formula, symmetry, system, theory, remark, result, experimental value
Bi4ClI3S4, P3m1, -, HSE06+D3(BJ), doubtful, direction-averaged hole mass m_h (harmonic mean) 0.552 m_0, -
AuGa2La3, P4/mmm, -1.5% (001) biaxial strain, HSE06, without LO-TO splitting, highest Γ-point phonon frequency 133 1/cm, -
BaO7Si2Zr, C2, -, PBEsol, -, volume 13 Å³/atom, -
KMg4SbBi2, P4/mmm, -, LDA (VWN), -, calculated smallest direct gap 0.646 eV, -
F5GaK2, P4/mmm, -, PET-MAD-S 1.6 (machine-learned potential), -, compression modulus 29 GPa, -
Al2Pt5Y, I4/mmm, -, r2SCAN, -, compression modulus 190 GPa, -
GeTi, P4/mmm, -, r2SCAN, -, crystal density 6.380 g/cc; average nearest-neighbor distance 2.783 Å; a 2.868 Å; cell parameter along the c axis 3.812 Å; mean Ge-site bond distance (CN = 12) 2.812 Å, "GeTi (orthorhombic, Pmm2): density 5.86 g/cm³"
cesium hexafluoroosmate(V), R-3m, -, HSE06, without LO-TO splitting, highest Γ-point phonon frequency 693 1/cm, -
Cd6SSe3Te2, C2, -, SevenNet-l3i5+D3(BJ) (machine-learned potential), -, ΔH_f -0.5 eV/atom, -
Li2MgSe4Sn, I-4, -, SevenNet-l3i5 (machine-learned potential), without LO-TO splitting, highest Γ-point phonon frequency 320 1/cm, -
fluorite-type PtSn2, -, "(111) biaxial strain, ε_∥ = +2%, ε_⊥ = 0", r2SCAN, without LO-TO splitting, highest Γ-point phonon frequency 133 1/cm, -
IrRbS2, R-3m, -, r2SCAN+D3(BJ)-ATM, -, frequency of the lowest Γ-point optical mode (negative values denote imaginary frequencies) 80.74 1/cm; mean clamped-ion dielectric constant 7.893; directionally averaged long-wavelength refractive index 2.809, -
LiNaO4SiSr, I-4, -3% (001) biaxial strain, LDA, -, mean clamped-ion dielectric constant 3.004; directionally averaged long-wavelength refractive index 1.733; birefringence (n_e − n_o) 0.016, -
Mg2O5Zn3, Cm, same cell size and shape as Cd2Zn3O5, HSE06, -, frequency of the lowest Γ-point optical mode (negative values denote imaginary frequencies) 115.8 1/cm, -
HfGa7, Fm-3m, -, HSE06, without LO-TO splitting, highest Γ-point phonon frequency 194 1/cm, -
Ag2N2C2SO, Pm, -, rVV10, -, shear modulus (VRH average) 3.68 GPa; Young's modulus E in the Hill approximation 10.30 GPa; highest Gamma-point phonon wavenumber of the calculated cell 2138 1/cm; Poisson's ratio from the Hill-averaged bulk and shear moduli 0.402; longitudinal sound speed in the polycrystalline material 2.435 km/s; transverse elastic wave velocity in the polycrystal 0.988 km/s, -
ramsdellite titanium dioxide, -, pressurized to 5 GPa, LDA, -, volume 10 Å³/atom, TiO2 (Pnma) at ambient pressure: volume 11.43 Å³/atom (diffraction)
Au5Sr, F-43m, -, PBEsol, -, longitudinal sound speed in the polycrystalline material 3.267 km/s; transverse elastic wave velocity in the polycrystal 1.496 km/s; Θ_D (elastic) 185.4 K, -
monoclinic calcium carbide-II, -, -, r2SCAN, -, volume 16 Å³/atom, CaC2 (P-1): volume 16.32 Å³/atom (diffraction)
MnNaSb, P4/nmm, uniaxial strain ∥ [100]: -1.5%, PBEsol+DMFT, -, maximum dynamically screened moment of a d shell in the paramagnetic state 4.782 μB; highest instantaneous on-site magnetic moment of the d electrons 4.806 μB, -
AgAu2Cs4Cu, Pmm2, -, rev-vdW-DF2, doubtful: it includes the strain energy of another functional's geometry, ΔH_f -0.1 eV/atom, -
CoSi2V2, Immm, -, PET-OMat-S (machine-learned potential), -, compression modulus 193 GPa, -
AuIn2Ir, Fm-3m, -, WC, -, mean density of states in a window of roughly ±0.2 eV centred on E_F 0.440 states/eV per atom; mean Fermi speed 7.996 10⁵ m/s, -
AuCuIn4, P4/mmm, -, PET-MAD-S 1.6 (machine-learned potential), -, frequency of the lowest Γ-point optical mode (negative values denote imaginary frequencies) 57.96 1/cm, -